Compound  Symmetry  System  Method  Remark  Result  expt.
Hf2ZrTiO8  I-42m  -1.6% [100] uniaxial strain  GLLB-SC  -  calculated smallest direct gap 5.840 eV  -
Pb3S2Se  Immm  +0.75% [100] uniaxial strain  PBEsol  -  distance from Pb to its farthest first-shell neighbor 3.043 angstrom; strain averaged over the two transverse directions -0.242 %  -
InGa7P5As3  Cm  +2% [010] uniaxial strain  HSE06@PBE  doubtful: the k-mesh, or the interpolation on it, may be too coarse  calculated band-gap energy 1.42 eV  -
IrC  Pnma  -  r2SCAN  -  calculated density 14.76 g/cm3; average nearest-neighbour interatomic distance 1.974 angstrom; lattice parameter a 5.517 angstrom; b-axis lattice constant 3.156 angstrom; c lattice constant 5.279 angstrom; average C-site bond length (8 nearest neighbors) 2.435 angstrom  -
β-NaFeO2-type magnesium silicon nitride  -  (010) plane strained biaxially by +1%, remaining dimensions unchanged  PBE  -  average nearest-neighbour interatomic distance 1.845 angstrom; shortest N–neighbor distance in the first coordination shell 1.753 angstrom; distance from N to its farthest first-shell neighbor 1.781 angstrom  -
Cs3IBr2  P-6m2  -  PBEsol+D3(BJ)  -  formation energy -1.96 eV/atom  -
CdCl2 (cadmium chloride)  R-3m  +1.5% biaxial strain parallel to (0001)  GW (G₀W₀@PBE)  -  calculated smallest direct gap 5.411 eV  unstrained CdCl2 (R-3m): band gap 6.4 eV (single crystal, near-normal-incidence reflectance)
Sn2ZrTiO6  Pmm2  +1% [001] uniaxial strain  HSE03  doubtful: the step to a band edge, which was taken from another method's bands, may not hold here  calculated band-gap energy 2.59 eV  -